LiPb2RbTe3 (P-6m2, hexagonal) was studied in r2SCAN+rVV10, where its static k value equals 21.
Within r2SCAN+rVV10, K2PdTe2 (Immm) is found to have a static k value of 9.
LaBiCu2S4 (Pm) was studied in r²SCAN, where its static k value equals 26.
Within r²SCAN, NiAsP (Cc) is found to have a static k value of 25.
Within HSE06, K3TaF8 (P63mc) is found to have a static k value of 7.
CaMg2Sb2 (P-3m1, trigonal) was studied in r²SCAN, where its static k value equals 15.
Within r²SCAN, Sn3(PO4)F3 (R3) is found to have a static k value of 16.
Within r²SCAN, cubic Na2O4W is found to have a static k value of 6. Experiment gives it a static permittivity of 5.6 (powder, microwave dielectric measurement at 13.1 GHz).
Within r²SCAN, ClO28Re7Sr4 (P2, monoclinic) is found to have a static k value of 5.
Within r2SCAN+rVV10, BeBr5LiPd (P21/m, monoclinic) is found to have a static k value of 6.
Within r2SCAN+rVV10, Na2ThP2 (P-3m1) is found to have a static k value of 20.
KCuThSe3 (Cmcm) was studied in r²SCAN, where its static k value equals 12.
Within r2SCAN+rVV10, F6Li2Sn (P-31m, trigonal) is found to have a static k value of 6.
K2W4O13 (C2) was studied in r²SCAN, where its static k value equals 12.
Within r2SCAN+rVV10, Br3CaISr (P21, monoclinic) is found to have a static k value of 8.
Ag2S3Te (Cc, monoclinic) was studied in r2SCAN+rVV10, where its static k value equals 14.